Simulation summary

ordered Sn0.1Ge0.1Si0.8 [R3m, No. 160]; SevenNet-0 (machine-learned potential); volume 21.9 Å³/atom
θ-CuGa2, +4.5% biaxial strain in the (001) plane; r²SCAN; volume 16.1 Å³/atom; vs experimental value: unstrained CuGa2 (P4/mmm): volume 15.59 Å³/atom (diffraction)
Al5B2N7 [R3m, No. 160]; GGA-PBEsol; volume 9.2 Å³/atom
PbSn4Se5 [I4/mmm, No. 139], +2.4% uniaxial strain along [100]; LAK; volume 30.8 Å³/atom
Ca2NH [P-3m1, No. 164], -1% uniaxial strain along [0001]; PET-OMat-S+D3(BJ) (machine-learned potential); volume 15.5 Å³/atom; vs experimental value: unstrained Ca2NH (Fd-3m): volume 16.28 Å³/atom (293 K, diffraction)
BaMoS3 [P63/mmc]; GGA-PBEsol; volume 22.0 Å³/atom
gamma′-Ni4N, +0.5% biaxial strain in the (110) plane; MACE-MPA-0 (machine-learned potential); volume 10.1 Å³/atom
TaTi2Si3C6 [P3m1, No. 156]; GGA-PBEsol; volume 11.7 Å³/atom
normal spinel MgIn2O4, at 15 GPa; GGA-PBEsol; volume 11.8 Å³/atom
In3Ga5Te3Se5 [P3m1], +3% biaxial strain in the (0001) plane; PET-OMat-S+D3(BJ) (machine-learned potential); volume 29.3 Å³/atom
Cs2CuAsBr6 [P4/mmm, No. 123]; PET-MAD-S 1.6 (machine-learned potential); volume 30.9 Å³/atom
ordered Cs0.5K0.5 [Pm-3m, No. 221], -3% biaxial strain in the (001) plane; WC; volume 91.7 Å³/atom
ScAlO3 [R32, No. 155], +2% uniaxial strain along [0001]; rigid-ion Morse (force field); volume 10.2 Å³/atom; vs experimental value: unstrained ScAlO3 (Pnma): volume 9.30 Å³/atom (283 K, diffraction)
C14 Laves phase TiFe2 [P6_3/mmc, No. 194], -4.5% biaxial strain in the (0001) plane; SevenNet-l3i5 (machine-learned potential); volume 11.7 Å³/atom; vs experimental value: unstrained TiFe2 (P63/mmc): volume 12.89 Å³/atom (diffraction)
ordered Sn0.25Ge0.75 [P6_3mc, No. 186]; GGA-PBEsol; volume 25.7 Å³/atom
ε-FeSi [P2_13, No. 198], +2.4% uniaxial strain along [001]; r²SCAN; volume 10.8 Å³/atom